Calculated properties

Calculations on MgZnSe2 in R-3m (-2% uniaxial strain along [0001]) with HSE06@PBE yield a calculated E_g^dir of 1.377 eV.

With DFT-LDA, we obtain for an isolated sheet of NbSnS4 (uniaxial strain ε_yy = -0.75%, y in-plane and ⊥ shortest lattice vector) a density of states N(E) averaged over approximately E_F ± 0.2 eV of 0.448 states/eV per atom, an energy relative to the unstrained structure of 0.471 meV atom⁻¹ and a uniaxial stress (tension positive) of -0.546 N/m.

Calculations on Ru3Cu4Al3 in Pm (at 2.5 GPa) with DFT (PBEsol) yield a volume per atom of 12.6 A^3/atom.

Calculations on Al4PSb2As in Pm, monoclinic with DFT (PBEsol) yield an average distance from the Al site to its 4 nearest neighbors of 2.544 Å.

With DFT (PBEsol), we obtain for ordered Mg0.5Zn0.5O in P3m1, trigonal a volume per atom of 11.8 A^3/atom.

Calculations on VWCrN3 in P3m1, trigonal (constrained to the TaWCrN3 lattice) with DFT-LDA (remark: doubtful: the result may owe much to the strain of another method's geometry) yield a spin polarization near E_F of 72.26 % and a largest atomic spin magnetic moment of 1.493 μ_B.

With DFT (PBE), we obtain for GaHg in P213, cubic (+1% [001] uniaxial strain) a density of states N(E) averaged over approximately E_F ± 0.2 eV of 0.446 states/eV per atom and a stress along the uniaxial loading direction (positive for tension) of -0.097 GPa.

Experiment gives Co3C (Pnma) a = 4.993, b = 6.707, c = 4.444 Å (diffraction reference data, on the paper's own axes). Experiment gives unstrained Co3C (Pnma) a density of 8.098 g/cm³ (X-ray). Calculations on cementite-type Co3C (-3.6% [100] uniaxial strain) with DFT (PBEsol) yield a lattice parameter along the a axis of 4.702 Å, a unit cell dimension b of 6.648 Å, a c lattice constant of 4.429 Å, a crystal density of 9.060 g cm⁻³, an avg. NN distance r_NN of 1.906 Å and a distance from carbon to the closest atom in its first coordination shell of 1.883 Å.

Calculations on MgPbSSe in R3m, rhombohedral with SevenNet-0 (machine-learned potential) yield a Hill shear modulus of 25.46 GPa, an isotropic Young's modulus in the Voigt–Reuss–Hill (VRH) scheme of 66.77 GPa, an elastic constant C11 of 83.73 GPa, an elastic constant C12 of 39.93 GPa, an elastic constant C13 of 44.91 GPa and an elastic constant C33 of 110.6 GPa.

With DFT (PBE), we obtain for a sheet of HfSnS4 a conduction band minimum below the vacuum level of 6.25 eV.

With r2SCAN meta-GGA, we obtain for Ag2TaNbO6 in R3, rhombohedral a volume per atom of 13.5 A^3/atom.

With SCAN, we obtain for Ta4Co7Cu in C2/m, monoclinic a volume per atom of 12.3 A^3/atom.